Calculated properties

Calculations on TiMoSeTe3 (C2/m) with TM (remark: doubtful: it includes the strain energy of another functional's geometry) yield a formation energy of -0.57 eV/atom.
With optPBE-vdW, we obtain for CuO (I4/m) (remark: doubtful: it includes the strain energy of another functional's geometry) a formation energy of -0.66 eV/atom. Experimentally, CuO (C2/c) has a formation enthalpy of -156.06 kJ/mol, or -0.80873 eV/atom (298 K).
Calculations on TaNb2W6Al3 (Immm) with PET-OMAD-S (machine-learned potential) (remark: doubtful: it relaxed to a cell whose proportions differ from the given one's by over 8%) yield a formation energy of 0.15 eV/atom.
With MACE-MPA-0 (machine-learned potential), we obtain for tetragonal AuNa3O2 (P42/mnm) a formation energy of -1.19 eV/atom.
With HSE06+D3(BJ), we obtain for orthorhombic Sn2Se3Te (Pmn21) a formation energy of -0.35 eV/atom.
With BEEF-vdW, we obtain for tetragonal Pt8Mn (I4/mmm) (remark: doubtful: it includes the strain energy of another functional's geometry) a formation energy of -0.13 eV/atom.
With SevenNet-l3i5 (machine-learned potential), we obtain for tetragonal NiBaSi (P4/nmm) a formation energy of -0.47 eV/atom.
Calculations on monoclinic In4Al5GaAs8Bi2 (C2) with DFT-r2SCAN yield a formation energy of -0.37 eV/atom.
Calculations on monoclinic ZnLiCl3 (C2/m) with r2SCAN+D4 yield a formation energy of -1.68 eV/atom.
Calculations on monoclinic potassium gold(III) chloride (KAuCl4) (P21/c) with r2SCAN+SOC (remark: doubtful: it includes the strain energy of another functional's geometry) yield a formation energy of -1.13 eV/atom. In the lab, it shows a formation enthalpy of -609 kJ/mol (isoperibol solution calorimetry).
With DFT-PBEsol, we obtain for monoclinic AlGa2AsS3 (Cm) a formation energy of -0.64 eV/atom.
With MACE-MPA-0 (machine-learned potential), we obtain for monoclinic Au7Pd3 (C2/m) a formation energy of -0.08 eV/atom.
Calculations on hexagonal LaCl3 (P63/m) with MS0 yield a formation energy of -2.61 eV/atom. When it is measured, the formation enthalpy is -1100 kJ/mol (298 K).
Calculations on trigonal Bi2SrBaLi2 (P-3m1) with DFT-r2SCAN yield a formation energy of -1.02 eV/atom.
Calculations on monoclinic Mo3S2Se4 (Cm) with DFT-r2SCAN (remark: doubtful: it includes the strain energy of another functional's geometry) yield a formation energy of -0.82 eV/atom.
Calculations on AuCuSeS3 (P21/m) with DFT-PBEsol yield a formation energy of -0.10 eV/atom.
Calculations on orthorhombic Zn3STe2 (Imm2) with WC (remark: doubtful: it includes the strain energy of another functional's geometry) yield a formation energy of -0.42 eV/atom.
With DFT-PBEsol, we obtain for triclinic CdZnZr4O (P-1) a formation energy of -0.91 eV/atom.
With DFT-HSE06, we obtain for rhombohedral AlGa7P4As4 (R3m) (remark: doubtful: it includes the strain energy of another functional's geometry) a formation energy of -0.50 eV/atom.
Calculations on trigonal Ni2YCaAs2 (P-3m1) with DFT-r2SCAN yield a formation energy of -1.07 eV/atom.
Calculations on Li2HgSnS3Te (Cm) with PET-OMAD-S+D3(BJ) (machine-learned potential) yield a formation energy of -0.73 eV/atom.
With r2SCAN+D3(BJ), we obtain for a sheet of Mo5Se8Te2 (Cm) (1 layer) a formation energy of -0.56 eV/atom.
With PET-OMAD-S (machine-learned potential), we obtain for orthorhombic Mo6W5V (Immm) a formation energy of -0.04 eV/atom.
With DFT-r2SCAN, we obtain for Sc2CdS4 (Fd-3m) a formation energy of -1.83 eV/atom.